Computed values

- cubic Cu₃SbS₄ in I-43m: rSCAN hole effective mass (harmonic mean over directions) 1.493 mₑ
- orthorhombic NbZrTi₂Si₈ in Amm2: PBEsol calculated E_g 0.00 eV
- cubic CoPb in Pm-3m: WC atomic volume 17.1 A^3/atom
- tetragonal ordered GaP₀.₂₅As₀.₅Sb₀.₂₅ in I-42m: PBE+D3 formation enthalpy -0.31 eV per atom
- cubic perovskite YAlO₃ in Pm-3m: SevenNet-l3i5 (machine-learned potential) K_0 199 GPa; vs measured: YAlO3 (Pnma): bulk modulus 192 GPa
- hexagonal Mo₃TlTe₃ in P6₃/m, (10-10) biaxial strain, ε = -0.5%: PBEsol unit-cell edge length c 4.540 angstrom, theoretical density 8.329 g/cc, ⟨d_NN⟩ 2.834 angstrom, shortest bond length from Te to its first coordination sphere 2.805 angstrom, longest Te–neighbour distance in the first coordination sphere 2.848 angstrom, ε_⊥ (normal to the (10-10) plane) 0.471 %; vs measured: unstrained Mo3TlTe3 (P63/m): c = 4.591 Å
- monoclinic Ge₂Sb₂Te₅ in Cm, +3% uniaxial strain parallel to [001]: PBE longest Ge–neighbour distance in the first coordination sphere 3.470 angstrom, mean transverse normal strain -0.492 %
- Bi in P63/mmc: PBEsol atomic volume 30.1 A^3/atom; vs measured: Bi (R-3m): volume 35.38 Å³/atom (diffraction)
- ZnCdGaSc3O8 in R3m: r2SCAN (remark: doubtful) hole effective mass (harmonic mean over directions) 1.571 mₑ
- monoclinic ScAl₂BN₄ in Pm: PBE average nearest-neighbor distance at the 4-coordinate Sc site 2.051 angstrom
- hcp Cu in P6₃/mmc: RPBE (remark: doubtful: it includes the strain energy of another functional's geometry) energy relative to bcc -29.93 meV per atom
- orthorhombic Hf₂CTa in Imm2: r2SCAN atomic volume 16.6 A^3/atom